Relaxed structures from a DFT study of Ni on Al's site in AlF3 (R-3c)

They can include metastable forms and reference structures, such as a clean host or a free molecule. Learned potentials proposed many of the starting structures, and made any amorphous part.

A periodic cell (Al37F114Ni, atomic moments summing to 2.9 μB), relaxed in r2SCAN:
152
Lattice="0 0 -12.4844 7.326 9.8692 4.1615 12.21 -1.4099 -4.1615" pbc="T T T"
F 12.735 0.036 -15.561
Al 12.213 1.428 -14.55
F 6.317 0.339 -13.521
F 11.196 0.34 -13.53
F 8.756 1.062 -13.525
F 13.636 1.095 -13.491
F 11.777 2.829 -13.519
Al 4.88 0.002 -12.484
Al 9.765 -0.001 -12.481
Al 12.21 4.236 -12.48
F 3.437 -0.347 -11.454
F 10.782 -1.064 -11.443
F 8.335 -0.335 -11.435
F 5.293 1.408 -11.439
F 10.188 1.412 -11.446
F 3.448 3.163 -11.441
F 8.336 3.157 -11.446
F 13.224 3.165 -11.444
F 5.895 3.885 -11.446
F 10.778 3.894 -11.442
F 15.667 3.893 -11.442
F 12.631 5.644 -11.442
F 15.644 7.378 -11.432
F 18.021 8.191 -11.4
Al 4.879 2.822 -10.403
Al 9.768 2.822 -10.404
Al 14.655 2.821 -10.403
Al 17.077 7.043 -10.388
Al 12.21 7.054 -10.404
F 2.022 0.003 -9.369
F 6.9 0.002 -9.366
F 11.795 0 -9.364
F 3.867 1.755 -9.363
F 8.754 1.756 -9.363
F 13.643 1.752 -9.361
F 6.311 2.482 -9.365
F 11.203 2.483 -9.372
F 4.461 4.229 -9.359
F 9.346 4.235 -9.366
F 14.229 4.228 -9.362
F 6.316 5.958 -9.375
F 11.192 5.989 -9.367
F 16.081 5.964 -9.357
F 8.745 6.719 -9.354
F 13.639 6.707 -9.361
F 11.789 8.464 -9.366
F 16.652 8.442 -9.329
Al 2.441 1.412 -8.319
Al 7.32 1.413 -8.327
Al 12.208 1.411 -8.326
Al 4.887 5.643 -8.323
Al 9.767 5.644 -8.323
Al 14.646 5.636 -8.318
F 3.454 0.34 -7.284
F 8.321 0.334 -7.289
F 13.218 0.343 -7.277
F 1.013 1.064 -7.281
F 5.891 1.071 -7.285
F 10.753 1.079 -7.316
F 2.868 2.818 -7.273
F 7.744 2.821 -7.284
F 12.625 2.816 -7.282
F 5.899 4.581 -7.279
F 10.778 4.567 -7.287
F 15.658 4.568 -7.28
F 8.341 5.301 -7.28
F 13.216 5.297 -7.281
F 10.209 7.038 -7.27
F 15.066 7.05 -7.282
F 5.307 7.065 -7.292
F 13.215 8.802 -7.28
F 8.316 8.691 -7.239
Al 9.754 0.011 -6.258
Al 0 0 -6.242
Al 4.886 -0.002 -6.243
Al 7.33 4.232 -6.242
Al 12.206 4.227 -6.243
Al 9.782 8.448 -6.227
Al 14.65 8.461 -6.241
F 6.321 -0.342 -5.204
F 11.22 -0.232 -5.245
F 4.47 1.409 -5.202
F 9.327 1.421 -5.215
F 14.229 1.394 -5.192
F 6.32 3.162 -5.204
F 11.195 3.159 -5.205
F 3.878 3.892 -5.204
F 8.758 3.892 -5.198
F 13.637 3.878 -5.206
F 6.911 5.643 -5.203
F 11.792 5.639 -5.2
F 16.668 5.641 -5.211
F 8.783 7.381 -5.168
F 13.645 7.388 -5.199
F 18.523 7.395 -5.203
F 6.317 8.116 -5.207
F 11.214 8.125 -5.196
F 16.082 8.119 -5.2
Al 4.89 2.823 -4.166
Al 9.768 2.816 -4.162
Al 14.649 2.817 -4.161
Al 7.328 7.048 -4.158
Al 12.216 7.046 -4.157
Al 17.095 7.047 -4.165
F 2.884 0.017 -3.155
F 7.747 -0.005 -3.118
F 10.791 1.741 -3.131
F 5.897 1.752 -3.123
F 3.454 2.495 -3.128
F 8.344 2.47 -3.117
F 13.22 2.501 -3.109
F 5.307 4.231 -3.123
F 10.19 4.224 -3.119
F 15.075 4.23 -3.125
F 8.333 5.976 -3.112
F 13.225 5.978 -3.12
F 5.893 6.707 -3.124
F 10.781 6.703 -3.122
F 15.669 6.705 -3.121
F 7.741 8.459 -3.12
F 12.636 8.457 -3.119
F 17.514 8.456 -3.116
Al 2.459 1.416 -2.097
Al 7.325 1.405 -2.08
Al 4.881 5.638 -2.082
Al 9.768 5.637 -2.08
Al 14.656 5.637 -2.082
F 1.515 0.268 -1.084
F 3.892 1.081 -1.052
F 6.905 2.815 -1.043
F 3.869 4.566 -1.043
F 8.758 4.565 -1.043
F 13.641 4.574 -1.038
F 6.312 5.294 -1.04
F 11.2 5.302 -1.039
F 16.087 5.296 -1.044
F 9.348 7.047 -1.038
F 14.243 7.051 -1.045
F 11.201 8.795 -1.049
F 16.099 8.806 -1.031
F 8.754 9.524 -1.041
Ni 0 0 0
Al 7.326 4.223 -0.005
Al 9.771 8.46 -0.003
Al 14.656 8.458 0
F 7.759 5.63 1.035
F 5.899 7.364 1.007
F 10.78 7.397 1.041
F 8.34 8.119 1.046
F 13.219 8.12 1.036
Al 7.323 7.031 2.065
F 6.801 8.424 3.077

A periodic cell (Al15F48Ni, charge +1), relaxed in HSE06 with forces of up to 0.17 eV/Å left:
64
Lattice="-4.884 -8.4593 0 -9.768 0 0 -4.884 -2.8198 -8.323" pbc="T T T"
F -14.261 -9.876 -7.283
F -9.244 -9.936 -7.309
F -16.071 -8.089 -7.283
F -11.163 -8.136 -7.307
F -13.618 -7.415 -7.284
F -8.749 -7.418 -7.277
F -11.815 -5.633 -7.276
F -6.906 -5.602 -7.307
F -13.747 -3.943 -7.307
F -8.734 -3.869 -7.276
F -11.229 -3.182 -7.308
F -6.304 -3.038 -7.305
Al -14.65 -8.459 -6.241
Al -9.78 -8.424 -6.216
Al -7.347 -4.26 -6.215
Al -12.17 -4.235 -6.216
F -15.674 -9.513 -5.199
F -10.779 -9.526 -5.227
F -13.224 -8.82 -5.2
F -8.354 -8.816 -5.212
F -15.049 -7.044 -5.2
F -10.214 -7.034 -5.199
F -13.222 -5.273 -5.211
F -8.334 -5.33 -5.199
F -10.749 -4.555 -5.2
F -5.895 -4.574 -5.224
F -12.623 -2.819 -5.226
F -7.722 -2.829 -5.211
Al -14.65 -5.639 -4.163
Al -9.766 -5.639 -4.162
Al -12.208 -1.41 -4.163
Al -7.324 -1.41 -4.163
F -11.809 -8.45 -3.116
F -6.91 -8.46 -3.1
F -13.637 -6.704 -3.101
F -8.783 -6.724 -3.124
F -6.309 -6.005 -3.114
F -11.199 -5.948 -3.126
F -9.318 -4.244 -3.125
F -4.483 -4.236 -3.124
F -11.178 -2.463 -3.114
F -6.307 -2.459 -3.125
F -8.752 -1.753 -3.099
F -3.857 -1.767 -3.127
Al -12.185 -7.02 -2.109
Al -7.361 -7.045 -2.109
Al -9.752 -2.853 -2.108
Al -4.882 -2.82 -2.084
F -13.227 -8.24 -1.022
F -8.302 -8.097 -1.017
F -10.797 -7.411 -1.049
F -5.783 -7.336 -1.019
F -12.627 -5.678 -1.018
F -7.715 -5.647 -1.049
F -10.784 -3.861 -1.048
F -5.913 -3.864 -1.041
F -3.46 -3.191 -1.042
F -8.368 -3.143 -1.019
F -5.27 -1.403 -1.043
F -10.291 -1.344 -1.018
Al -12.208 -4.23 -0.001
Al -7.324 -4.229 -0.001
Ni -9.765 -0.003 -0.003
Al -4.881 0 -0.001

A periodic cell (Al15F48Ni, charge -1, net moment 2 μB), relaxed in HSE06:
64
Lattice="-4.884 -8.4593 0 -9.768 0 0 -4.884 -2.8198 -8.323" pbc="T T T"
F -14.245 -9.873 -7.275
F -16.079 -8.105 -7.272
F -11.186 -8.121 -7.297
F -13.63 -7.402 -7.276
F -8.746 -7.332 -7.262
F -11.742 -5.679 -7.26
F -6.911 -5.629 -7.297
F -8.812 -3.909 -7.26
F -11.205 -3.172 -7.299
F -9.201 -9.78 -7.203
F -13.634 -4.058 -7.204
F -6.465 -3.08 -7.206
Al -14.65 -8.459 -6.245
Al -9.748 -8.458 -6.244
Al -12.216 -4.246 -6.244
Al -7.334 -4.215 -6.244
F -15.67 -9.509 -5.208
F -10.79 -9.53 -5.216
F -13.229 -8.82 -5.21
F -15.048 -7.051 -5.208
F -10.19 -7.045 -5.204
F -8.336 -5.304 -5.203
F -10.771 -4.569 -5.203
F -5.884 -4.582 -5.218
F -12.622 -2.808 -5.216
F -8.34 -8.75 -5.131
F -13.171 -5.317 -5.127
F -7.782 -2.85 -5.129
Al -14.65 -5.64 -4.163
Al -9.766 -5.64 -4.163
Al -12.208 -1.41 -4.162
Al -7.324 -1.41 -4.162
F -11.749 -8.429 -3.197
F -6.36 -5.961 -3.198
F -11.192 -2.53 -3.195
F -6.909 -8.472 -3.109
F -13.647 -6.696 -3.107
F -8.761 -6.71 -3.122
F -11.196 -5.975 -3.122
F -9.343 -4.234 -3.121
F -4.484 -4.229 -3.118
F -6.302 -2.46 -3.116
F -3.861 -1.771 -3.118
F -8.742 -1.75 -3.109
Al -12.198 -7.066 -2.081
Al -7.315 -7.033 -2.082
Al -9.784 -2.82 -2.081
Al -4.882 -2.82 -2.08
F -13.067 -8.199 -1.119
F -10.719 -7.369 -1.065
F -5.898 -7.22 -1.121
F -7.789 -5.601 -1.065
F -10.786 -3.949 -1.064
F -5.901 -3.879 -1.05
F -3.453 -3.175 -1.054
F -10.331 -1.499 -1.121
F -5.287 -1.406 -1.051
F -8.326 -8.106 -1.026
F -12.62 -5.65 -1.028
F -8.346 -3.16 -1.028
Al -12.208 -4.229 -0.001
Al -7.323 -4.229 -0.001
Ni -9.766 0 -0.001
Al -4.882 -0.001 -0.002

A periodic cell (Al15F48Ni, net moment 1 μB), relaxed in HSE06 with forces of up to 0.27 eV/Å left:
64
Lattice="-4.884 -8.4593 0 -9.768 0 0 -4.884 -2.8198 -8.323" pbc="T T T"
F -14.254 -9.879 -7.286
F -16.076 -8.104 -7.28
F -11.171 -8.115 -7.298
F -13.626 -7.416 -7.286
F -8.735 -7.35 -7.26
F -11.793 -5.652 -7.279
F -6.886 -5.618 -7.315
F -13.67 -3.966 -7.268
F -8.739 -3.882 -7.287
F -11.199 -3.188 -7.299
F -6.323 -3.088 -7.293
F -9.232 -9.816 -7.229
Al -14.649 -8.464 -6.247
Al -9.748 -8.448 -6.237
Al -12.204 -4.238 -6.241
Al -7.317 -4.244 -6.249
F -15.669 -9.516 -5.209
F -10.78 -9.507 -5.2
F -13.227 -8.823 -5.205
F -8.335 -8.765 -5.153
F -15.049 -7.052 -5.207
F -10.192 -7.041 -5.205
F -13.202 -5.298 -5.178
F -8.332 -5.302 -5.214
F -10.773 -4.574 -5.205
F -5.883 -4.582 -5.228
F -12.63 -2.81 -5.235
F -7.717 -2.832 -5.214
Al -14.648 -5.646 -4.167
Al -9.764 -5.646 -4.167
Al -12.206 -1.415 -4.167
Al -7.321 -1.417 -4.168
F -6.326 -5.993 -3.156
F -11.192 -2.525 -3.182
F -11.813 -8.461 -3.119
F -6.895 -8.481 -3.1
F -13.645 -6.709 -3.105
F -8.753 -6.717 -3.129
F -11.195 -5.988 -3.12
F -9.335 -4.252 -3.129
F -4.479 -4.24 -3.126
F -6.302 -2.469 -3.127
F -8.746 -1.785 -3.133
F -3.858 -1.776 -3.125
Al -7.321 -7.054 -2.093
Al -12.209 -7.047 -2.086
Al -9.781 -2.846 -2.098
Al -4.878 -2.826 -2.088
F -5.853 -7.322 -1.069
F -7.734 -5.639 -1.056
F -10.792 -3.942 -1.073
F -3.452 -3.189 -1.055
F -10.29 -1.476 -1.107
F -13.209 -8.2 -1.039
F -8.329 -8.103 -1.036
F -10.79 -7.41 -1.045
F -12.641 -5.675 -1.018
F -5.902 -3.875 -1.05
F -8.356 -3.176 -1.037
F -5.277 -1.413 -1.048
Al -12.206 -4.235 -0.005
Al -7.321 -4.236 -0.005
Ni -9.77 -0.006 -0.001
Al -4.879 -0.007 -0.006

A periodic cell (Al15F48Ni, net moment 3 μB), relaxed in HSE06 with forces of up to 0.10 eV/Å left:
64
Lattice="-4.884 -8.4593 0 -9.768 0 0 -4.884 -2.8198 -8.323" pbc="T T T"
F -14.254 -9.881 -7.282
F -16.073 -8.102 -7.281
F -11.174 -8.125 -7.307
F -13.623 -7.417 -7.285
F -8.74 -7.376 -7.269
F -11.778 -5.665 -7.269
F -6.906 -5.624 -7.308
F -13.649 -3.989 -7.251
F -8.77 -3.895 -7.273
F -11.204 -3.188 -7.305
F -9.259 -9.837 -7.25
F -6.385 -3.106 -7.248
Al -14.647 -8.465 -6.247
Al -9.761 -8.449 -6.237
Al -12.194 -4.247 -6.236
Al -7.336 -4.241 -6.238
F -15.672 -9.512 -5.208
F -10.783 -9.526 -5.218
F -13.227 -8.828 -5.208
F -8.345 -8.785 -5.17
F -15.042 -7.053 -5.209
F -10.196 -7.043 -5.208
F -13.193 -5.3 -5.168
F -8.335 -5.316 -5.209
F -10.764 -4.569 -5.203
F -5.89 -4.589 -5.223
F -12.619 -2.814 -5.23
F -7.749 -2.846 -5.175
Al -14.648 -5.646 -4.167
Al -9.764 -5.646 -4.167
Al -12.206 -1.416 -4.167
Al -7.321 -1.416 -4.168
F -11.78 -8.447 -3.158
F -6.334 -5.992 -3.166
F -11.182 -2.506 -3.165
F -6.907 -8.477 -3.105
F -13.638 -6.703 -3.11
F -8.763 -6.722 -3.132
F -11.193 -5.975 -3.125
F -9.331 -4.249 -3.127
F -4.486 -4.239 -3.124
F -6.301 -2.464 -3.125
F -8.743 -1.766 -3.115
F -3.856 -1.779 -3.127
Al -12.19 -7.049 -2.097
Al -7.334 -7.045 -2.097
Al -9.767 -2.843 -2.097
Al -4.88 -2.825 -2.087
F -13.144 -8.184 -1.085
F -10.758 -7.398 -1.06
F -5.877 -7.3 -1.085
F -7.749 -5.626 -1.066
F -10.787 -3.917 -1.065
F -3.455 -3.19 -1.053
F -10.266 -1.455 -1.085
F -5.275 -1.41 -1.052
F -8.324 -8.103 -1.03
F -12.621 -5.668 -1.025
F -5.905 -3.874 -1.049
F -8.353 -3.166 -1.028
Al -12.205 -4.235 -0.006
Al -7.322 -4.236 -0.005
Ni -9.764 -0.006 -0.006
Al -4.879 -0.007 -0.006

A periodic cell (Al15F48Ni, charge +1), relaxed in DD-RSH-CAM with forces of up to 0.26 eV/Å left:
64
Lattice="-4.884 -8.4593 0 -9.768 0 0 -4.884 -2.8198 -8.323" pbc="T T T"
F -14.4 -9.876 -7.282
F -9.392 -9.929 -7.323
F -16.002 -7.969 -7.283
F -11.098 -8.021 -7.308
F -13.55 -7.535 -7.285
F -8.678 -7.525 -7.266
F -11.944 -5.641 -7.265
F -7.039 -5.603 -7.309
F -13.666 -3.816 -7.324
F -8.677 -3.754 -7.266
F -11.162 -3.297 -7.311
F -6.235 -3.174 -7.323
Al -14.65 -8.459 -6.241
Al -9.776 -8.42 -6.214
Al -7.354 -4.259 -6.214
Al -12.168 -4.241 -6.215
F -15.744 -9.391 -5.198
F -10.847 -9.417 -5.233
F -13.294 -8.941 -5.199
F -8.423 -8.921 -5.201
F -14.91 -7.044 -5.2
F -10.085 -7.035 -5.196
F -13.279 -5.16 -5.2
F -8.398 -5.219 -5.195
F -10.814 -4.666 -5.197
F -5.955 -4.688 -5.233
F -12.494 -2.814 -5.234
F -7.596 -2.836 -5.2
Al -14.65 -5.64 -4.162
Al -9.767 -5.639 -4.162
Al -12.208 -1.41 -4.163
Al -7.324 -1.41 -4.163
F -7.038 -8.465 -3.092
F -11.935 -8.443 -3.126
F -13.577 -6.592 -3.093
F -8.719 -6.613 -3.128
F -11.135 -6.06 -3.129
F -6.254 -6.119 -3.127
F -9.447 -4.244 -3.129
F -4.622 -4.235 -3.125
F -11.109 -2.358 -3.125
F -6.238 -2.339 -3.126
F -8.684 -1.862 -3.092
F -3.788 -1.888 -3.128
Al -12.179 -7.021 -2.111
Al -7.364 -7.038 -2.111
Al -9.756 -2.859 -2.11
Al -4.882 -2.82 -2.084
F -10.854 -7.525 -1.06
F -7.588 -5.638 -1.061
F -10.854 -3.754 -1.058
F -13.295 -8.107 -1.004
F -8.369 -7.982 -1.015
F -5.865 -7.464 -1.005
F -12.493 -5.677 -1.016
F -5.982 -3.744 -1.041
F -8.434 -3.258 -1.016
F -3.529 -3.311 -1.043
F -10.135 -1.35 -1.001
F -5.131 -1.403 -1.043
Ni -4.882 -8.455 -0.001
Al -12.208 -4.23 -0.001
Al -7.324 -4.23 -0.001
Al -4.882 0 -0.001

A periodic cell (Al15F48Ni, charge -1, net moment 2 μB), relaxed in DD-RSH-CAM:
64
Lattice="-4.884 -8.4593 0 -9.768 0 0 -4.884 -2.8198 -8.323" pbc="T T T"
F -14.375 -9.871 -7.277
F -16.012 -7.994 -7.274
F -11.123 -8.018 -7.302
F -13.567 -7.515 -7.278
F -8.68 -7.429 -7.251
F -7.032 -5.626 -7.302
F -11.148 -3.278 -7.304
F -9.329 -9.781 -7.182
F -11.859 -5.688 -7.249
F -13.571 -3.948 -7.183
F -8.761 -3.803 -7.249
F -6.402 -3.19 -7.186
Al -14.65 -8.459 -6.244
Al -9.751 -8.446 -6.234
Al -12.204 -4.25 -6.234
Al -7.343 -4.224 -6.234
F -15.736 -9.395 -5.208
F -10.855 -9.421 -5.217
F -13.295 -8.934 -5.211
F -14.915 -7.051 -5.208
F -10.08 -7.039 -5.199
F -8.396 -5.211 -5.197
F -10.821 -4.666 -5.198
F -5.945 -4.693 -5.219
F -12.495 -2.806 -5.217
F -8.402 -8.855 -5.125
F -13.229 -5.21 -5.12
F -7.659 -2.852 -5.124
Al -14.65 -5.64 -4.163
Al -9.766 -5.64 -4.163
Al -12.208 -1.41 -4.162
Al -7.324 -1.41 -4.162
F -11.871 -8.427 -3.202
F -6.302 -6.068 -3.205
F -11.129 -2.425 -3.201
F -7.036 -8.474 -3.108
F -13.585 -6.585 -3.106
F -8.711 -6.612 -3.127
F -11.136 -6.068 -3.128
F -9.453 -4.24 -3.126
F -4.616 -4.228 -3.117
F -6.236 -2.346 -3.115
F -8.677 -1.859 -3.109
F -3.796 -1.885 -3.118
Al -12.189 -7.057 -2.092
Al -7.327 -7.03 -2.093
Al -9.781 -2.832 -2.091
Al -4.882 -2.82 -2.081
F -13.131 -8.088 -1.139
F -10.77 -7.474 -1.076
F -5.961 -7.33 -1.142
F -7.672 -5.592 -1.075
F -10.852 -3.853 -1.075
F -3.519 -3.287 -1.053
F -10.204 -1.498 -1.142
F -8.383 -7.999 -1.02
F -12.498 -5.653 -1.024
F -5.964 -3.766 -1.048
F -8.409 -3.263 -1.024
F -5.156 -1.408 -1.049
Al -12.208 -4.229 -0.001
Al -7.323 -4.229 -0.001
Ni -9.766 0 -0.001
Al -4.882 -0.001 -0.001

A periodic cell (Al15F48Ni, net moment 1 μB), relaxed in DD-RSH-CAM with forces of up to 0.16 eV/Å left:
64
Lattice="-4.884 -8.4593 0 -9.768 0 0 -4.884 -2.8198 -8.323" pbc="T T T"
F -14.383 -9.879 -7.285
F -16.006 -7.988 -7.283
F -11.111 -8.01 -7.303
F -13.558 -7.533 -7.286
F -8.672 -7.462 -7.255
F -11.913 -5.664 -7.264
F -7.016 -5.617 -7.32
F -13.584 -3.854 -7.261
F -8.687 -3.771 -7.279
F -11.134 -3.301 -7.302
F -6.265 -3.236 -7.287
F -9.396 -9.822 -7.233
Al -14.649 -8.466 -6.247
Al -9.755 -8.44 -6.231
Al -12.198 -4.242 -6.236
Al -7.325 -4.243 -6.245
F -15.736 -9.4 -5.207
F -10.85 -9.401 -5.207
F -13.292 -8.941 -5.209
F -8.406 -8.881 -5.155
F -14.909 -7.052 -5.209
F -10.077 -7.037 -5.205
F -13.26 -5.188 -5.169
F -8.395 -5.2 -5.213
F -10.831 -4.674 -5.198
F -5.943 -4.696 -5.233
F -12.502 -2.807 -5.236
F -7.593 -2.836 -5.201
Al -14.648 -5.646 -4.167
Al -9.764 -5.645 -4.167
Al -12.205 -1.416 -4.167
Al -7.322 -1.416 -4.167
F -6.269 -6.103 -3.165
F -11.123 -2.411 -3.177
F -11.932 -8.454 -3.135
F -7.027 -8.485 -3.097
F -13.584 -6.595 -3.102
F -8.698 -6.618 -3.136
F -11.133 -6.092 -3.121
F -9.451 -4.254 -3.128
F -4.618 -4.239 -3.126
F -6.234 -2.35 -3.126
F -8.678 -1.891 -3.127
F -3.792 -1.892 -3.127
Al -12.203 -7.049 -2.089
Al -7.33 -7.048 -2.099
Al -9.772 -2.85 -2.103
Al -4.879 -2.826 -2.087
F -10.839 -7.519 -1.057
F -5.947 -7.44 -1.071
F -7.615 -5.628 -1.068
F -10.856 -3.828 -1.079
F -3.521 -3.301 -1.051
F -10.134 -1.47 -1.1
F -13.26 -8.058 -1.048
F -8.392 -7.991 -1.031
F -12.511 -5.673 -1.016
F -5.969 -3.759 -1.048
F -8.417 -3.282 -1.03
F -5.142 -1.412 -1.049
Al -12.206 -4.236 -0.005
Al -7.322 -4.236 -0.006
Ni -9.76 -0.006 -0.007
Al -4.88 -0.006 -0.005

A periodic cell (Al15F48Ni, net moment 3 μB), relaxed in DD-RSH-CAM:
64
Lattice="-4.884 -8.4593 0 -9.768 0 0 -4.884 -2.8198 -8.323" pbc="T T T"
F -14.383 -9.88 -7.283
F -16.004 -7.988 -7.284
F -11.112 -8.023 -7.312
F -13.557 -7.533 -7.286
F -8.677 -7.484 -7.264
F -11.899 -5.673 -7.257
F -7.034 -5.626 -7.311
F -13.575 -3.871 -7.253
F -8.716 -3.786 -7.264
F -11.143 -3.296 -7.31
F -6.321 -3.234 -7.251
F -9.401 -9.838 -7.248
Al -14.648 -8.466 -6.248
Al -9.762 -8.445 -6.234
Al -12.19 -4.247 -6.235
Al -7.341 -4.243 -6.235
F -15.738 -9.397 -5.207
F -10.851 -9.419 -5.224
F -13.293 -8.944 -5.211
F -8.413 -8.894 -5.165
F -14.906 -7.052 -5.211
F -10.083 -7.041 -5.208
F -13.255 -5.186 -5.165
F -8.395 -5.216 -5.207
F -10.821 -4.669 -5.199
F -5.95 -4.702 -5.228
F -12.493 -2.81 -5.232
F -7.621 -2.849 -5.169
Al -14.648 -5.646 -4.167
Al -9.764 -5.646 -4.167
Al -12.205 -1.416 -4.167
Al -7.322 -1.416 -4.167
F -11.905 -8.441 -3.166
F -6.273 -6.105 -3.169
F -11.116 -2.398 -3.167
F -7.036 -8.482 -3.1
F -13.576 -6.589 -3.108
F -8.707 -6.623 -3.134
F -11.133 -6.075 -3.128
F -9.446 -4.25 -3.125
F -4.621 -4.238 -3.124
F -6.234 -2.347 -3.125
F -8.676 -1.872 -3.111
F -3.789 -1.895 -3.127
Al -12.187 -7.049 -2.099
Al -7.338 -7.043 -2.1
Al -9.765 -2.846 -2.1
Al -4.88 -2.826 -2.086
F -13.206 -8.058 -1.084
F -10.81 -7.505 -1.071
F -5.954 -7.422 -1.08
F -7.629 -5.619 -1.075
F -10.851 -3.806 -1.07
F -3.522 -3.303 -1.051
F -10.128 -1.453 -1.085
F -5.142 -1.411 -1.052
F -8.384 -7.996 -1.024
F -12.493 -5.665 -1.024
F -5.97 -3.759 -1.047
F -8.416 -3.269 -1.021
Al -12.206 -4.236 -0.005
Al -7.321 -4.236 -0.006
Ni -9.763 -0.006 -0.005
Al -4.88 -0.006 -0.005
